First-principles data

Task: estimate the r²SCAN+D3(BJ) result for GdN (Fm-3m) (+0.5% biaxial strain in the (110) plane).
Answer: largest local spin magnetic moment μ_spin 6.791 μB
As measured, GdN (Fm-3m) has an ordered moment of 7 μB (film, 79.4 nm, for Gd, SQUID saturation magnetisation).

Task: estimate the PBE+D3(BJ) result for VCl2 (C2/m).
Answer: largest local spin magnetic moment μ_spin 2.373 μB

Task: estimate the DFT-r2SCAN result for Bi₂Fe₄O₉ (P2₁/c).
Answer: largest local spin magnetic moment μ_spin 4.090 μB
In the lab, Bi2Fe4O9 (Pbam) shows an ordered moment of 3.73 μB (single crystal, for Fe, 15 K, single-crystal neutron diffraction).

Task: estimate the DFT-PBE result for V2Ag9Al3 (P-3m1).
Answer: largest local spin magnetic moment μ_spin 2.420 μB

Q: What does DFT-PBE give for Pb₃SnRu₂O₉ (P4/mmm)?
A: The largest local spin magnetic moment μ_spin is 1.239 μB.

Task: estimate the PBE+rVV10L+U result for shandite-type Co₃Sn₂S₂ ((0001)-plane biaxial strain: -1%).
Answer: largest local spin magnetic moment μ_spin 1.151 μB
Measurements on unstrained Co3Sn2S2 (rhombohedral shandite, R-3m) find an ordered moment of 0.3 μB (for Co, earlier transport measurements as cited).

Task: estimate the PBE+U result for Eu5Re3Zn2 (I213).
Answer: largest local spin magnetic moment μ_spin 6.680 μB

Q: What does DFT-PBE give for rutile-type NiF₂ (remark: doubtful: it relaxed to a cell whose proportions differ from the given one's by over 8%)?
A: The largest local spin magnetic moment μ_spin is 1.655 μB.
Experiment gives it an ordered moment of 1.96 μB (rutile with small orthorhombic distortion below TN, single crystal, for Ni, 10 K, high-energy nonresonant magnetic x-ray diffraction).